Within r2SCAN, tetragonal Ni8Ga [I4/mmm] (remark: metallic, and in good metals electrons carry most of the heat) is found to have a K/G of 2.22, a longitudinal elastic wave velocity (vl) of 6.04 km/s, a S-wave velocity VS of 3.21 km/s, an average sound velocity of 3.58 km/s, a Debye temperature of 483 K and a minimum lattice thermal conductivity κ_min of 1.4 W/(m·K).
Within r2SCAN, tetragonal Mg4Au5Sn [P4/mmm] is found to have an absorption cross section per particle volume (C_abs/V) for a small sphere immersed in water, 400 to 700 nm of 9.2 μm²/μm³ and an absorption cross section per particle volume (C_abs/V) for a small sphere immersed in water, 700 to 1350 nm of 1.9 μm²/μm³.
AgNb3Se6 [P63/mcm] was studied in r2SCAN, where its volume per atom equals 22.6 Å^3/atom.
Within r2SCAN, tetragonal HfNb2Si2 [P4/mbm] is found to have an imaginary dielectric function ε2 (interband only) at 0.5 eV of 46, an imaginary dielectric function ε2 (interband only) at 0.75 eV of 43, an imaginary dielectric function ε2 (interband only) at 1 eV of 36, an imaginary dielectric function ε2 (interband only) at 1.25 eV of 37, an imaginary dielectric function ε2 (interband only) at 1.5 eV of 29 and an imaginary dielectric function ε2 (interband only) at 2 eV of 22.
Within r²SCAN shifted to the HSE06 gap, hexagonal Rb2SiF6 [P6_3mc] is found to have an index of refraction at 589 nm for light polarized perpendicular to the c-axis of 1.41 and an index of refraction for c-polarized light (589 nm) of 1.40. Experimentally, Rb2SiF6 (Fm-3m) has a refractive index of 1.3534 (at 589 nm).
FeInF6 [P-31c] was studied in r²SCAN+U, where its Fe–F nearest-neighbor distance equals 1.94 Å and its In–F nearest-neighbor distance equals 2.08 Å.
rhombohedral La3CeO6 [R-3] was studied in r²SCAN+U, where its depth of the opposite-spin VBM below the overall VBM equals 3.26 eV and its opposite-spin CBM relative to the overall CBM equals 0.04 eV.
Within r²SCAN+rVV10, monoclinic AuF5 [C2/c] is found to have a calculated band gap of 0.00 eV.
tetragonal La8Ir5Pd [I-4] was studied in r2SCAN, where its maximum ρλ over the transport axes equals 31.1 ×10⁻¹⁶ Ω m².
Within r2SCAN, tetragonal BaAuInSn2 [I4mm] is found to have a DOS at EF with SOC of 0.32 per eV per atom.
PdV2Se2S4 [C2/m] was studied in r²SCAN+rVV10, where its imaginary dielectric function ε2 (interband only) at 0.5 eV equals 9.8, its imaginary dielectric function ε2 (interband only) at 0.75 eV equals 15, its imaginary dielectric function ε2 (interband only) at 1 eV equals 12, its imaginary dielectric function ε2 (interband only) at 1.25 eV equals 8.1, its imaginary dielectric function ε2 (interband only) at 1.5 eV equals 10 and its imaginary dielectric function ε2 (interband only) at 2 eV equals 13.
Mn2(PO4)(P2O7) [P-1] was studied in r²SCAN+U shifted to the HSE06 gap, where its refractive index in the long-wavelength limit equals 1.98, its high-frequency dielectric constant equals 3.91, its 589 nm refractive index equals 2.24, its long-wavelength refractive-index anisotropy equals 0.220, its birefringence Δn at 589 nm equals 0.738 and its E_onset (direct absorption, α = 1/μm) equals 1.90 eV.
Within r2SCAN, tetragonal Ca2Pd3PtGa4 [P-4m2] is found to have a Vzz(Ca) of 0.93 ×10²¹ V/m², a Ca-site field-gradient asymmetry parameter of 0.17, a Ca quadrupolar coupling constant CQ (absolute value) of 0.921 MHz and a highest ν_NQR(Ca) of 0.197 MHz.
orthorhombic KYPaS4 [Imma] was studied in r²SCAN+rVV10, where its calculated minimum direct energy gap equals 0.51 eV and its calculated Eg^SOC equals 0.35 eV.
Ho2In [P63/mmc] was studied in r2SCAN, where its imaginary dielectric function ε2 (interband only) at 3 eV equals 10 and its imaginary dielectric function ε2 (interband only) at 5 eV equals 7.4.
Within r²SCAN+rVV10, triclinic PtS4F [P-1] is found to have a formation enthalpy of -0.46 eV/atom.
Ba6Ag2Al [Immm] was studied in r2SCAN, where its 5p orbital population per Ba atom (occupied states) equals 6.0, its centre of gravity of the occupied Ba 5p states with respect to the Fermi energy equals -14.51 eV, its 4d orbital population per Ag atom (occupied states) equals 9.9, its centre of gravity of the occupied Ag 4d states with respect to the Fermi energy equals -4.97 eV, its 3p orbital population per Al atom (occupied states) equals 3.3 and its centre of gravity of the occupied Al 3p states with respect to the Fermi energy equals -0.76 eV.
orthorhombic SrSn2Se4 [Pnma] was studied in r²SCAN+rVV10, where its volume per atom equals 32.7 Å^3/atom. Measurements on SrSn2Se4 (Fdd2) find a volume of 28.99 Å³/atom (293 K, diffraction).
Within r²SCAN+rVV10, C23H28N2O5 [C2] is found to have a 2p orbital population per N atom (occupied states) of 3.9 and a N 2p-band center vs. VBM (occupied states) of -5.01 eV.
Within r2SCAN, Ti3Ta3N [Fd-3m] is found to have an imaginary dielectric function ε2 (interband only) at 0.5 eV of 119, an imaginary dielectric function ε2 (interband only) at 0.75 eV of 67, an imaginary dielectric function ε2 (interband only) at 1 eV of 53, an imaginary dielectric function ε2 (interband only) at 1.25 eV of 41, an imaginary dielectric function ε2 (interband only) at 1.5 eV of 33 and an imaginary dielectric function ε2 (interband only) at 2 eV of 27.
Zn5GaAl2 [Immm] was studied in r2SCAN, where its width of the hyperbolic region equals 0.00 eV and its average interband contribution to Im(ε) in the 800–2500 nm range equals 86.
hexagonal CaZnGa [P6_3/mmc] was studied in r2SCAN, where its L* (CIELAB colour) equals 84, its colour parameter a* equals -1, its b* equals 16 and its chroma C* equals 16.
1T-SiTe2 was studied in r²SCAN+rVV10, where its imaginary dielectric function ε2 (interband only) at 3 eV equals 13 and its imaginary dielectric function ε2 (interband only) at 5 eV equals 13.
Within r²SCAN+U, CaGa2MoO6 [C2/c] is found to have a 4s orbital population per Ga atom (occupied states) of 0.5, a Ga 4s-band center vs. VBM (occupied states) of -6.99 eV, a 4p orbital population per Ga atom (occupied states) of 0.8, a Ga 4p-band center vs. VBM (occupied states) of -4.81 eV, a 4d orbital population per Mo atom (occupied states) of 3.7 and a Mo 4d-band center vs. VBM (occupied states) of -3.64 eV.